Simulation summary

crystal & symmetry & case & functional & remark & result & lab value \\
\hline
CrCo3Si4 & No. 146 & - & PET-OMat-S (machine-learned potential) & - & polycrystalline shear modulus in the Voigt-Reuss-Hill approximation 102.4 GPa; aggregate Young's modulus Y (VRH) 260.9 GPa; elastic modulus C11 327.4 GPa; elastic modulus C12 116.2 GPa; elastic modulus C13 132.4 GPa; elastic modulus C33 314.2 GPa & - \\
FeCoNiSi6 & Imm2 & - & DFT-PBE & - & calculated bandgap energy 0.00 eV & - \\
GeSiO2S2 & No. 5 & - & DFT-PBEsol & - & formation enthalpy -1.34 eV per atom & - \\
Al2Ga2P3As & No. 6 & - & DFT-PBE & - & orientationally averaged effective hole mass (harmonic average) 0.289 m₀ & - \\
SnGeS3Se & No. 1 & (001) in-plane biaxial strain of -1.5% & DFT (LDA) & - & average electron effective mass 0.24 m₀ & - \\
NbTaN2 & P-6m2 & - & LAK & doubtful & density of states N(E) averaged over approximately E_F ± 0.2 eV 0.033 states/eV per atom & - \\
Cd2AsBr & R3m & - & PBE+D3(BJ) & without LO-TO splitting & highest phonon wavenumber at q = 0 (without LO–TO splitting) 208 cm⁻¹ & - \\
KNbO3 & Amm2 & started as Pm & MACE-MPA-0+D3(BJ) (machine-learned potential) & - & formation enthalpy -2.66 eV per atom & formation enthalpy -1336 kJ/mol, or -2.769 eV/atom (orthorhombic perovskite, powder, 298 K, oxide melt solution calorimetry with thermochemical cycle) \\
SnZrO3 & No. 221 & under 5 GPa & BLYP & - & polycrystalline shear modulus in the Voigt-Reuss-Hill approximation 75.71 GPa; aggregate Young's modulus Y (VRH) 197.5 GPa; elastic modulus C11 312.1 GPa; elastic modulus C12 95.83 GPa; elastic modulus C44 59.43 GPa & - \\
Ta3WC2N2 & No. 8 & (100) in-plane biaxial strain of +1.2% & DFT-PBE & - & a 12.59 Å; b lattice parameter 3.006 Å; lattice parameter c 5.210 Å; density ρ 14.39 g/cc; nearest-neighbor distance averaged over all atoms 2.231 Å; shortest center-to-vertex distance in the C coordination polyhedron 2.211 Å & - \\
rutile SnO2 & P42/mnm & -3% uniaxial strain along [001] & PBE0@PBE & - & calculated minimum vertical band gap 3.645 eV & unstrained SnO2 (P42/mnm): band gap 3.6 eV (bulk) \\
BaSrIn2O5 & No. 9 & - & PBE+rVV10L & doubtful: it includes the strain energy of another functional's geometry & formation enthalpy -2.15 eV per atom & - \\
Bi2O2Se & No. 139 & - & PBEsol+D3 & - & calculated minimum vertical band gap 1.442 eV & - \\
CoNiAl2 & No. 4 & under 9 GPa & PET-OMat-S (machine-learned potential) & - & average volume per atom 11.6 Å³/atom & - \\
shandite Ni3Pb2S2 & - & - & DFT-PBE & - & calculated bandgap energy 0.00 eV & - \\
LaNi2P2 & No. 139 & -2% uniaxial strain parallel to [110] & DFT-PBE & - & density of states N(E) averaged over approximately E_F ± 0.2 eV 0.403 states/eV per atom; strain energy per atom 3.374 meV per atom; longitudinal stress in uniaxial tension (+) or compression (−) -3.483 GPa & - \\
ordered W0.5Mo0.5O3 & No. 225 & (001) in-plane biaxial strain of -1.2% & DFT-PBE & - & strain energy per atom 6.205 meV per atom; average in-plane stress (tensile positive) -7.632 GPa & - \\
Li4SnSiP4 & No. 38 & - & SevenNet-l3i5 (machine-learned potential) & doubtful: it relaxed to a cell whose proportions differ from the given one's by over 8% & minimum optical phonon frequency ω_min at the Γ point (imaginary modes negative) -71.50 cm⁻¹ & - \\
PtNiSi & No. 216 & - & rSCAN & doubtful: it includes the strain energy of another functional's geometry & formation enthalpy -0.15 eV per atom & - \\
Sr2HfMnO6 & No. 87 & - & DFT (LDA) & doubtful: it includes the strain energy of another functional's geometry & formation enthalpy -3.21 eV per atom & - \\
V2WMoS8 & P-6m2 & - & PBE+D3(BJ) & - & formation enthalpy -0.98 eV per atom & - \\
Ni4AgCuSn2 & Pm & - & DFT-PBE & - & density of states N(E) averaged over approximately E_F ± 0.2 eV 0.657 states/eV per atom & - \\
NbReP & No. 62 & using the NbMnP cell parameters & LAK & - & density of states N(E) averaged over approximately E_F ± 0.4 eV 0.655 states/eV per atom & - \\
FeIn2TiO6 & P-6m2 & - & PET-OMat-S (machine-learned potential) & - & B_0 144 GPa & - \\